cubic double perovskite Ba2MgWO6: theory against experiment

Volume
- expt.: 13.32 Å³/atom (diffraction)
- calculated, optB88-vdW: 13.47 Å³/atom
- calculated, LDA: 12.78 Å³/atom
- calculated, BEEF-vdW: 13.8 Å³/atom
- calculated, PET-OMAD-S+D3(BJ) (machine-learned potential): 12.91 Å³/atom
- calculated, GGA-PBEsol: 13.15 Å³/atom
- calculated, revPBE: 13.98 Å³/atom
- calculated, r²SCAN: 13.35 Å³/atom
- calculated, r²SCAN+U: 13.36 Å³/atom
- calculated, HSE06+D3: 12.89 Å³/atom
- calculated, MACE-MPA-0 (machine-learned potential): 13.93 Å³/atom
- calculated, LAK: 13.63 Å³/atom
- calculated, HSE: 13.29 Å³/atom
- calculated, PBE+U: 13.68 Å³/atom
- calculated, r²SCAN+D4: 13.25 Å³/atom

Thermal expansion at 300 K
- expt.: 12 10⁻⁶/K (cubic perovskite, 298 to 1473 K)
- expt.: 11.9 10⁻⁶/K (298 to 1473 K, high-temperature X-ray diffraction)
- calculated, r²SCAN: 9.861 10⁻⁶/K
- calculated, PET-OMAD-S (machine-learned potential): 10.99 10⁻⁶/K
- calculated, GGA-PBEsol: 10.31 10⁻⁶/K

Highest zone-center phonon (calculated without LO-TO splitting)
- expt.: 813 cm⁻¹ (powder, Raman)
- expt.: 812 cm⁻¹ (powder, Raman)
- expt.: 807 cm⁻¹ (300 K, Raman spectroscopy)
- calculated, GGA-PBE: 778 cm⁻¹
- calculated, MS2: 812 cm⁻¹
- calculated, LDA: 825 cm⁻¹
- calculated, PBE+D3: 795 cm⁻¹
- calculated, PBE0: 833 cm⁻¹
- calculated, PBEsol, harmonic, on the crystal relaxed again in that: 806 cm⁻¹
- calculated, HSE: 832 cm⁻¹
- calculated, PET-MAD, harmonic, on a structure that the potential relaxed and DFT didn't: 790 cm⁻¹
- calculated, PET-OMAD-S (machine-learned potential): 799.8 cm⁻¹
- calculated, GGA-PBEsol: 806.6 cm⁻¹
- calculated, HSEsol: 850 cm⁻¹
- calculated, optB88-vdW: 790 cm⁻¹
- calculated, r²SCAN: 811 cm⁻¹
- calculated, r²SCAN+rVV10: 819 cm⁻¹

Lattice constant a
- expt.: 8.098 Å
- expt.: 8.099 Å (powder X-ray diffraction)
- expt.: 8.112 Å (single crystal, 300 K, single-crystal X-ray diffraction)
- calculated, GGA-PBEsol: 8.072 Å
- calculated, revTPSS: 8.109 Å
- calculated, r²SCAN+D3: 8.085 Å
- calculated, optB86b-vdW: 8.111 Å
- calculated, HSE06+D3: 8.019 Å
- calculated, PBE0: 8.099 Å
- calculated, RPBE: 8.26 Å
- calculated, LDA: 7.987 Å
- calculated, rVV10: 8.187 Å
- calculated, LAK: 8.169 Å
- calculated, r²SCAN: 8.114 Å
- calculated, GGA-PBE: 8.175 Å
- calculated, vdW-DF3-opt2: 8.104 Å
- calculated, HSE: 8.097 Å

Static dielectric constant
- expt.: 19 (complex perovskite, at microwave frequency)
- calculated, r²SCAN0: 20
- calculated, PBE0: 22.3
- calculated, PBE+U: 24.9
- calculated, revPBE+D3: 22
- calculated, HSE: 22.5
- calculated, GGA-PBEsol: 22.23
- calculated, RPBE: 28.6
- calculated, r²SCAN: 20.63
- calculated, GGA-PBE: 23.55
- calculated, PBE+D3: 22.1
- calculated, r²SCANh: 20.4
- calculated, r²SCAN+D4: 20.2
- calculated, r²SCAN+D3: 19.8
- calculated, LDA: 20.7

Bulk modulus
- expt.: 137 GPa (powder, high-pressure equation of state)
- calculated, HSE: 133 GPa
- calculated, BLYP: 113.6 GPa
- calculated, PET-OMAD-S+D3(BJ) (machine-learned potential): 139 GPa
- calculated, r²SCAN+U: 135 GPa
- calculated, r²SCAN: 136 GPa
- calculated, GGA-PBE: 121.7 GPa
- calculated, PET-MAD-S 1.6 (machine-learned potential): 128.4 GPa
- calculated, GGA-PBEsol: 135.8 GPa
- calculated, PET-OMAD-S (machine-learned potential): 129.2 GPa
- calculated, SevenNet-l3i5 (machine-learned potential): 118.8 GPa
- calculated, r²SCAN+rVV10: 141 GPa